| Crystal | Symmetry | Case | Theory | V/N [A^3/atom] | experimental value |
|---|---|---|---|---|---|
| Hf2CuSn | No. 123 | - | DFT-PBEsol | 19 | - |
| Sc2ZrN3 | P-3m1 | - | r2SCAN+SOC | 12 | - |
| Mg4ZnS2Se3 | No. 44 | - | PET-MAD-S 1.6 (machine-learned potential) | 24 | - |
| BaSrCdBr6 | No. 44 | - | DFT (r2SCAN) | 34 | - |
| NbPt2 | No. 139 | - | DFT-PBEsol | 16 | NbPt2 (Immm): volume = 15.60 Å³/atom (diffraction) |
| Ga2SSe2 | No. 44 | +1% isotropic strain within the (001) plane | DFT-PBEsol | 24 | - |
| InSiTe3 | No. 162 | +0.8% isotropic strain within the (0001) plane | MACE-MPA-0+D3(BJ) (machine-learned potential) | 31 | - |
| AlYO3 | No. 11 | - | DFT-PBEsol | 14 | AlYO3 (P63/mmc): volume = 12.34 Å³/atom (diffraction) |
| Cd2SnPbPSb3 | No. 1 | - | HSEsol+SOC | 32 | - |
| YGa2Ge2 | No. 164 | - | vdW-DF2 | 24 | - |
| K4AuHCl2 | No. 10 | - | MACE-MPA-0 (machine-learned potential) | 32 | - |
| Hf2TiS3 | No. 190 | - | PET-OMAD-S (machine-learned potential) | 16 | - |